First-principles data

strontium hafnium oxide (SrHfO2) (space group R3m) | MACE-MPA-0 (machine-learned potential) | cell volume per atom 18 Å3/atom
ordered Cd0.25Mg0.75O (space group Cm) | PET-OMat-S (machine-learned potential) | cell volume per atom 13 Å3/atom
AlIn3P3Sb (space group Amm2) | r2SCAN meta-GGA | cell volume per atom 27 Å3/atom
intermetallic ScNbVMo (space group Pm), uniaxial strain ∥ [100]: +1.5% | PET-OMAD-S (machine-learned potential) | cell volume per atom 16 Å3/atom
AlB7N8 (space group Fmm2), P = 2 GPa | r2SCAN+D3(BJ) | cell volume per atom 9 Å3/atom
manganese platinum selenide (MnPtSe2) (space group P-3m1) | DFT (PBE) | cell volume per atom 19 Å3/atom
potassium copper chloride (KCuCl2) (space group P4/mmm) | PW91 | cell volume per atom 24 Å3/atom
Ti2O3 (titanium sesquioxide) (space group R-3m) | DFT (PBE) | cell volume per atom 24 Å3/atom; vs expt.: Ti2O3 (R-3c): volume = 10.44 Å³/atom (diffraction)
ordered Sn0.5Si0.5O2 (space group P321) | rigid-ion Morse (force field) | cell volume per atom 20 Å3/atom
strontium titanium iron oxide (Sr2TiFeO6) (space group Fm-3m), uniaxial strain ∥ [110]: -1.5% | DFT (PBEsol) (remark: doubtful) | cell volume per atom 11 Å3/atom
NiPtGeSi (space group Pmn21), uniaxial strain ∥ [010]: +3% | DFT (PBE) | cell volume per atom 15 Å3/atom
Ti2Si (space group Fd-3m) | DFT-LDA | cell volume per atom 16 Å3/atom
bismuth iridium aluminum oxide (Bi2IrAlO6) (space group P4/mmm) | PBEsol+U | cell volume per atom 12 Å3/atom
hafnium titanium zirconium oxide (HfTiZr2O8) (space group P-1), under biaxial strain of +1.5% in the (001) plane | MACE-MPA-0 (machine-learned potential) | cell volume per atom 13 Å3/atom
ZnSe (zinc(II) selenide), under biaxial strain of -4.5% in the (001) plane | Stillinger-Weber (force field) | cell volume per atom 22 Å3/atom; vs expt.: unstrained ZnSe (F-43m): volume = 22.76 Å³/atom (diffraction)
GeSn2N4 (space group Pm) | PET-OMAD-S (machine-learned potential) | cell volume per atom 15 Å3/atom
ZnSiN2 (zinc silicon nitride) (space group P21/c), under biaxial strain of -1.5% in the (001) plane | SevenNet-l3i5 (machine-learned potential) | cell volume per atom 11 Å3/atom
ordered Sc0.25In0.75N (space group Cm) | DFT (PBE) | cell volume per atom 16 Å3/atom
FeP2S4 (space group Pnma), P = 3 GPa | PET-OMAD-S (machine-learned potential) | cell volume per atom 15 Å3/atom
InAlPAs (space group R3m), under biaxial strain of +1.6% in the (11-20) plane | GFN1-xTB (tight binding) | cell volume per atom 24 Å3/atom
scandium gallium oxide (ScGaO3) (space group Cm), under biaxial strain of -0.8% in the (010) plane | CHGNet 0.3.0 (machine-learned potential) | cell volume per atom 12 Å3/atom
ordered Sb2S1.5Se1.5 (space group P21/m) | r2SCAN+D3(BJ) | cell volume per atom 26 Å3/atom
intermetallic MnPtCo2Ni4 (space group Pmm2) | PET-OMat-S (machine-learned potential) | cell volume per atom 12 Å3/atom
niggliite (SnPt), uniaxial strain ∥ [11-20]: -3% | DFT-LDA | cell volume per atom 19 Å3/atom; vs expt.: unstrained SnPt (P63/mmc): volume = 19.78 Å³/atom (diffraction)